crystal	symmetry	system	method	remark	result	experiment
ordered Hf0.5Ti0.5CuGe	I4mm	-	PBEsol	-	N(E) within ~0.2 eV of E_F 0.328 states/eV per atom	-
cobalt nickel silicide (Co2NiSi6)	Immm	Vac_Si^{0} defect (4-fold site), 36-site supercell	PBE	-	avg. 1NN radial relaxation around the defect (+ outward, − inward) -0.099 Å; largest host-atom relaxation distance 0.123 Å	-
Cd5Hg2SeTe6	Imm2	neutral Cd-on-Hg antisite, 28-atom cell, from the pure elements	r2SCAN+D3(BJ)	doubtful: it includes the strain energy of another functional's geometry	formation enthalpy -0.7 eV	-
B11SiAs2	C2/m	near configuration	PBEsol	doubtful: the cell, or its vacuum, may be too small for this result	pair interaction energy (negative = attractive) 0.609 eV	-
WMo2Si6	C222	(001) surface, 13.2 Å film	PET-MAD-S 1.6 (machine-learned potential)	-	surface energy 1.8 J/m2	-
indium gold antimonide (In2AuSb3)	Imm2	-	PBEsol	-	average volume per atom 32 Å³ per atom	-
ordered Mg0.5Zn0.5O	R-3m	-	HSE06@PBE	-	calculated minimum direct energy gap 4.852 eV	Mg0.5Zn0.5O (alloy, P63mc): band gap = 4.5 eV (film)
6R-calcium disilicide	R-3m	Al_Si defect (site 1 of 2), with 25% aluminum	PBEsol	-	lattice constant a 3.992 Å; lattice parameter c 29.41 Å; mean distance between the dopant and its 3 nearest neighbours 2.362 Å; change in average atomic volume 5.732 %	-
W5Mo	Cmmm	(010) surface, 4.5 Å film	PBE	-	average nearest-neighbor distance ⟨d_NN⟩ 2.615 Å; separation of the film's two opposite outermost atomic planes 2.156 Å; closest atom–atom distance 2.548 Å	-
HfZrN	Pmn21	-	PBEsol	-	N(E) within ~0.4 eV of E_F 0.464 states/eV per atom	-
chalcopyrite silver indium selenide(110) surface	I-42d	8.8 Å thick film	PBE	-	E_vac − E_CBM 4.6 eV	-
tantalum niobium nitride (Ta5NbN6)	P-62m	-	MACE-MPA-0 (machine-learned potential)	-	shear modulus (VRH average) 90.08 GPa; VRH-averaged elastic modulus E 249.1 GPa; elastic stiffness coefficient c11 471.2 GPa; elastic stiffness coefficient c12 327.5 GPa; elastic stiffness coefficient c13 262.5 GPa; elastic stiffness coefficient c33 530.6 GPa	-